DFT results

DFT (r2SCAN) run on Al4 Zn1 in I4/m finished: formation enthalpy = 0.03 eV atom⁻¹
DFT (r2SCAN) run on Al3 B1 C7 Zr6 in R3m finished: formation enthalpy = -0.74 eV atom⁻¹
DFT (r2SCAN) run on K1 Na1 O6 Ta2 in Fm-3m finished: formation enthalpy = -2.90 eV atom⁻¹
DFT (r2SCAN) run on Be3 N1 in P6322 finished: formation enthalpy = -0.07 eV atom⁻¹
DFT (r2SCAN) run on B4 Re1 W1 in Pmmn finished: formation enthalpy = -0.41 eV atom⁻¹
DFT (r2SCAN) run on KScO2 in R-3m finished: formation enthalpy = -3.04 eV atom⁻¹
DFT (r2SCAN) run on Fe1 Te1 Th1 in F-43m, NM calculation finished: formation enthalpy = -0.35 eV atom⁻¹
DFT (r2SCAN) run on Ga6 Rh1 in C2/c finished: formation enthalpy = -0.23 eV atom⁻¹
DFT (r2SCAN) run on palladium silicide (Pd2Si) in Pnma finished: formation enthalpy = -0.68 eV atom⁻¹; vs experimental value: Pd2Si (P-62m): formation enthalpy -240 kJ/mol, or -0.828 eV/atom (298 K)
r2SCAN+rVV10 run on KCd4P3 in R-3m finished: formation enthalpy = -0.29 eV atom⁻¹
r2SCAN+rVV10 run on nitrosonium hexafluorophosphate ((NO)(PF6)) in Pc finished: formation enthalpy = -2.14 eV atom⁻¹
hybrid DFT (HSE06) run on Ba1 Cd1 O6 Ti2 in Fm-3m finished: formation enthalpy = -2.68 eV atom⁻¹
DFT (PBEsol) run on Pd3 Ti1 in I4/mmm finished: formation enthalpy = -0.63 eV atom⁻¹; vs experimental value: Pd3 Ti1 (P63/mmc): formation enthalpy -260 kJ/mol, or -0.6737 eV/atom (powder, direct synthesis calorimetry)
hybrid DFT (HSE06) run on Ag1 Cu2 P7 Sn1 in P21 finished: formation enthalpy = -0.14 eV atom⁻¹
DFT (r2SCAN) run on O15 Zr8 in P1 finished: formation enthalpy = -3.62 eV atom⁻¹
hybrid DFT (HSE06) run on Al1 Ga1 P2 in P-4m2 finished: formation enthalpy = -0.63 eV atom⁻¹
DFT (r2SCAN) run on O6 Rb1 Sb1 W1 in P4122 finished: formation enthalpy = -2.08 eV atom⁻¹
DFT (r2SCAN) run on Ga2 La1 Ni1 in Cmmm finished: formation enthalpy = -0.67 eV atom⁻¹
DFT (PBEsol) run on CaHf5TiTaCo7Sb7As in R3m finished: formation enthalpy = -0.72 eV atom⁻¹
r2SCAN+rVV10 run on LiCaPdSb in F-43m finished: formation enthalpy = -0.84 eV atom⁻¹
DFT (r2SCAN) run on zinc-blende SnSi finished: formation enthalpy = 0.15 eV atom⁻¹
DFT (r2SCAN) run on O5 Zr6 in Imm2 finished: formation enthalpy = -2.65 eV atom⁻¹
r2SCAN+rVV10 run on Ba1 F5 Sb1 in P4/nmm finished: formation enthalpy = -3.29 eV atom⁻¹
DFT (r2SCAN) run on Hf6 N8 Ta1 in Fm-3m finished: formation enthalpy = -1.82 eV atom⁻¹